Simulation summary

Mo₅Hf in P4/mmm | DFT-HSE06 | lowest optical phonon at the zone centre (negative if imaginary): 79.60 cm⁻¹
AgYSeS in P3m1, SL with (m, n) = (1, 1) | PET-OMAD-S (machine-learned potential) | energy of formation: -1.27 eV/atom
MoTi₃ in P4/nmm | DFT-PBEsol | volume: 16.1 Å³/atom
InMgNO in Pmc2₁ | TASK (remark: doubtful) | hole mass (harmonic mean over directions): 1.573 m_e
Ru₃Ta in P6₃/mmc | HISS | density of states within about 0.2 eV of the Fermi level: 0.710 states/eV per atom
InSc₂N in R3̄m | DFT-PBEsol | bulk modulus: 108 GPa
AlIrZrMg in F4̄3m | TM | energy of formation: -0.62 eV/atom
C40 CrSi2 in P6222, -1% biaxial strain in the (0001) plane | PET-OMat-S (machine-learned potential) | volume: 11.7 Å³/atom; vs experiment: unstrained CrSi2 (P6422): volume 12.02 Å³/atom (diffraction)
Ti₂HfC in Cmmm | DFT (LDA) | density of states within about 0.2 eV of the Fermi level: 0.809 states/eV per atom | mean Fermi velocity: 2.856 10⁵ m/s
Ca5MgGe2O2 in Imm2 | MACE-MPA-0 (machine-learned potential) (remark: doubtful: the cell and its end members may not have kept one structure) | energy of mixing from Ca3GeO and Mg3GeO in the Imma structure: 6.360 meV/atom
SmKTe₂ in R3̄m | DFT-r2SCAN | density of states within about 0.2 eV of the Fermi level: 0.656 states/eV per atom | mean Fermi velocity: 1.532 10⁵ m/s | spin polarisation near the Fermi level: 88.28 % | largest spin moment on one atom: 5.404 μB
RbAsTe₂ in R3m | LMBJ (remark: doubtful) | hole mass (harmonic mean over directions): 1.078 m_e
Mg2ZrS3O in Cm | r2SCAN+D3(BJ) | calculated smallest direct gap: 2.633 eV
ordered Sn₀.₂₅Si₀.₇₅O₂ in P4̄ | DFT-HSE06 | energy of formation: -2.51 eV/atom
FeAsF₆ in R3̄ | DFT-r2SCAN (remark: not the ground state) | lowest optical phonon at the zone centre (negative if imaginary): -100.8 cm⁻¹
Al₃PtNb₂ in Cmmm, +2% biaxial strain parallel to (001) | PET-OMAD-S (machine-learned potential) | lowest optical phonon at the zone centre (negative if imaginary): 90.41 cm⁻¹
cobalt(II) metasilicate in Pmma | DFT-r2SCAN | net moment: 0.60 μB/atom
CGeSi₄ in Imm2 | DFT (LDA) | volume: 16.3 Å³/atom
Ir₂MoTi₃ in Cmmm, -0.5% biaxial strain parallel to (001) | DFT-r2SCAN | volume: 14.9 Å³/atom
CoNiAl2 in P4/mmm | DFT-PBEsol (remark: without LO-TO splitting) | top optical phonon: 385 cm-1
WTaS₃Te in P3m1, uniaxially strained by +1% along [11̄00] | rVV10 | volume: 21.2 Å³/atom
HgGeTe in P3m1 | r2SCAN+rVV10 | density of states within about 0.4 eV of the Fermi level: 0.175 states/eV per atom
GaYF₆ in R3̄ | DFT-r2SCAN | energy of formation: -3.66 eV/atom
ordered Sc₀.₂In₀.₆Al₀.₂N in R3m | DFT-HSE06 | calculated smallest direct gap: 1.488 eV
silicon(IV) oxide in P6₃22 | B1WC | volume: 16.0 Å³/atom; vs experiment: SiO2 (P3221): volume 12.54 Å³/atom (diffraction)
K2RbLaI6 in R3 | DFT-HSE06 | calculated band gap: 4.82 eV
NbZrCN in Pmma | DFT-r2SCAN | energy of formation: -1.21 eV/atom
Sr₂PCl in R3̄m | optB88-vdW | volume: 30.1 Å³/atom
cadmium(II) selenide in Fm3̄m | HSEsol | volume: 22.1 Å³/atom; vs experiment: CdSe (P63mc): volume 28.05 Å³/atom (diffraction)
SrLi₂SiS₄ in I4̄2m | DFT-r2SCAN | density: 2.613 g/cm³ | mean distance to the nearest neighbour: 2.335 Å | lattice constant a: 6.495 Å | lattice constant c: 7.768 Å | mean distance from the Sr site to its 8 nearest neighbours: 3.142 Å; vs experiment: density 2.661 g/cm³ (tetragonal, X-ray density), a = 6.469, c = 7.689 Å (tetragonal)
AlAgTa₂ in I4/mmm | DFT-PBEsol | phonon-limited resistivity at 300 K: 14.6 μΩ cm
ordered Ga₀.₄Al₀.₆As in I4̄m2 | M06 | calculated smallest direct gap: 2.453 eV